Computed values

DFT (PBEsol) predicts that antifluorite Rb2S (2 GPa) has a lattice constant a of 7.447 Å, a mass density of 3.265 g/cc, an average nearest-neighbor distance ⟨dNN⟩ of 3.225 Å, a shortest S–X distance (X in the first shell) of 3.225 Å, a first-shell S bond distance (max.) of 3.225 Å and a ΔV/V of -8.787 %. As measured, Rb2S (C1, Fm-3m) at ambient pressure has a density of 2.912 g/cm³. As measured, Rb2S (antifluorite, Fm-3m) at ambient pressure has a = 7.65 Å.
MACE-MPA-0 (machine-learned potential) gives NbZr3O8 (Pmmm) a B0 of 240 GPa.
MACE-MPA-0 (machine-learned potential) predicts that Na2H2SbI (#6) (remark: doubtful: it relaxed to a cell whose proportions differ from the given one's by over 8%) has a mean atomic volume of 25 Å³ per atom.
r2SCAN meta-GGA predicts that ZrTaWSi6 (#3) has a mean atomic volume of 15 Å³ per atom.
DFT (PBE) gives TaTi3Si2Ge2 (#47) (+1.5% uniaxial deformation along [010]) a DOS within ~0.2 eV of EF of 0.625 states/eV per atom, an E_strained − E_unstrained of 1.229 meV/atom and an applied uniaxial stress (σ > 0 for tension) of 1.896 GPa.
HSE06@PBE predicts that ordered K1.5Na0.5TeO4 (#164) has a theoretical Eg^dir of 4.497 eV.
DFT (PBEsol) gives TaTiRu2 (#123) a mean atomic volume of 15 Å³ per atom.
r2SCAN meta-GGA gives alpha-PbO2-type SnO2 (Pbcn) a B0 of 200 GPa. As measured, it has a bulk modulus of 199 GPa (powder, X-ray diffraction in a diamond anvil cell).
r2SCAN meta-GGA gives MoCo (P4/mmm) a formation enthalpy of 0.2 eV per atom.
DFT (PBEsol) gives TaWO4 (#31) a mean atomic volume of 11 Å³ per atom.
DFT (PBEsol) gives CrTiVN3 (P-3m1) (on the lattice of CrTiNbN3) an average nearest-neighbor distance ⟨dNN⟩ of 2.100 Å and a mean bond length between the V site and its 6 nearest neighbours of 2.107 Å.
DFT (PBEsol) gives NbZr2MoB8 (#47) a DOS within ~0.4 eV of EF of 0.293 states/eV per atom.
PBE+D3(BJ) predicts that CuSb2GaTe5 (#156) (+2.4% isotropic strain within the (0001) plane) has a lattice constant a of 4.228 Å, a c lattice constant of 15.88 Å, a mass density of 6.853 g/cc, an average nearest-neighbor distance ⟨dNN⟩ of 2.911 Å, a shortest Te–X distance (X in the first shell) of 2.770 Å and a first-shell Te bond distance (max.) of 3.136 Å.
Stillinger-Weber (force field) predicts that ordered Cd0.5Hg0.5Se (#156) (-1.5% uniaxial deformation along [1-100]) has an E_strained − E_unstrained of 1.352 meV/atom and an applied uniaxial stress (σ > 0 for tension) of -1.022 GPa.
DFT (PBEsol) gives TiWO5 (Pmn21) (+1% biaxial strain in the (010) plane) a lattice constant a of 3.812 Å, a b of 3.834 Å, a c lattice constant of 12.64 Å, a mass density of 5.604 g/cc, an average nearest-neighbor distance ⟨dNN⟩ of 1.810 Å and a shortest W–X distance (X in the first shell) of 1.769 Å.
GW (G0W0 from PBE) gives ordered In0.5Ga0.5P0.5As0.5 (#115) (+1.5% isotropic strain within the (001) plane) a theoretical Eg^dir of 0.924 eV.